φ-AgIn2 (space group #140), under biaxial strain of -4.5% in the (110) plane | r2SCAN | density of states within about 0.2 eV of the Fermi energy 0.352 states/eV per atom | mean in-plane stress (negative in compression) -4.179 GPa
Au5InP (space group #123) | PET-OMat-S (machine-learned potential) | B0 103 GPa
V2Al (space group I4/mmm) | LDA | density of states within about 0.2 eV of the Fermi energy 0.885 states/eV per atom | mean carrier speed at the Fermi energy 2.909 10⁵ m/s
KRhO2 (space group P63/mmc) | r2SCAN | E_f -1.3 eV/atom
Ag5Ti (space group #123) | r2SCAN+rVV10 (remark: doubtful: a missing or small moment may come from starting with too little spin, or none) | density of states within about 0.2 eV of the Fermi energy 0.660 states/eV per atom
SbS (space group P-3m1), +2.25% shear strain between [11-20] and [0001] | vdW-DF3-opt1 | lowest zone-centre optic mode frequency (negative when imaginary) 18.37 cm⁻¹
GePd5Sb (space group #123) | MACE-MPA-0 (machine-learned potential) | lowest zone-centre optic mode frequency (negative when imaginary) 70.06 cm⁻¹
tantalum monosulfide (space group #109) | PBEsol | density of states within about 0.2 eV of the Fermi energy 0.478 states/eV per atom | mean carrier speed at the Fermi energy 5.281 10⁵ m/s | orientationally averaged unscreened plasma frequency 5.391 eV | Drude ħω_p (ab-plane component) 5.959 eV | c-axis unscreened plasma energy 4.022 eV | direction-averaged ρλ 10.49 10⁻¹⁶ Ω m²
cadmium sulphide (space group #160) | evGW@r2SCAN | calculated band gap 2.5 eV [experimental value: CdS (phase not stated): band gap = 2.4 eV (bulk macrocrystals)]
InAuSn (space group F-43m) | HSE06 | density of states within about 0.2 eV of the Fermi energy 0.295 states/eV per atom | mean carrier speed at the Fermi energy 12.54 10⁵ m/s | polycrystalline shear modulus in the Voigt-Reuss-Hill approximation 18.29 GPa | E_Hill 50.44 GPa | elastic tensor component C11 94.07 GPa | elastic tensor component C12 56.86 GPa
HfMgO6Y2 (space group #148) | r2SCAN+D3(BJ)-ATM | E_f -3.6 eV/atom
GaInN3Sc (space group #156), +0.75% [0001] uniaxial strain | PBEsol on HSE06 bands with spin–orbit coupling | isotropically averaged electron mobility μe at 300 K 286.3 cm²/Vs | μn (∥ stress, 300 K) 316.1 cm²/Vs | μn (⊥ stress, avg., 300 K) 271.4 cm²/Vs | p-type carrier mobility at 300 K (orientational average) 64.49 cm²/Vs | hole mobility parallel to the applied stress at 300 K 64.50 cm²/Vs | average μh normal to the stress axis at 300 K 64.49 cm²/Vs
Na2BaPtO4 (space group I-4m2) | MACE-MPA-0 (machine-learned potential) | elastic tensor component C11 28.60 GPa | elastic tensor component C12 152.2 GPa | elastic tensor component C13 29.06 GPa | elastic tensor component C33 92.88 GPa | elastic tensor component C44 15.13 GPa
Ruddlesden-Popper strontium orthotitanate (space group #139), shear strain of +3% between the [100] and [001] directions | PBEsol | elastic strain energy 2.646 meV per atom | τ_shear 2.112 GPa
Se4SnZr (space group #10) | rev-vdW-DF2 (remark: without LO-TO splitting) | highest-frequency Γ mode without LO–TO splitting 235 cm⁻¹
Ge2Hf3SiW3 (space group #189) | rMS-RPBEl | density of states within about 0.2 eV of the Fermi energy 0.929 states/eV per atom
BaTe (space group P63/mmc) | PET-OMAD-S (machine-learned potential) | atomic volume 42 Å^3/atom [experimental value: BaTe (Fm-3m): volume = 42.62 Å³/atom (diffraction)]
TaPtGa (space group F-43m) | PBEsol | polycrystalline shear modulus in the Voigt-Reuss-Hill approximation 75.25 GPa | E_Hill 199.9 GPa | elastic tensor component C11 260.7 GPa | elastic tensor component C12 160.1 GPa | elastic tensor component C44 98.62 GPa
As2BiCsZn4 (space group #123), pressure: 0.5 GPa | optB88-vdW | atomic volume 25 Å^3/atom
LaNi4Sr (space group #216) | vdW-DF2 | density of states within about 0.2 eV of the Fermi energy 0.913 states/eV per atom
SnSi5C2 (space group Amm2) | HSE06 | E_f 0.4 eV/atom
strontium nitride hydride (space group #164), fixed Ba2NH cell | evGW0@PBEsol | calculated lowest direct bandgap 2.821 eV
Hg3SeTe2 (space group #119), -0.75% [100] uniaxial strain | Stillinger-Weber (force field) | atomic volume 32 Å^3/atom
Ta2ZnAl (space group I4/mmm) | SOGGA (remark: doubtful) | mean carrier speed at the Fermi energy 4.764 10⁵ m/s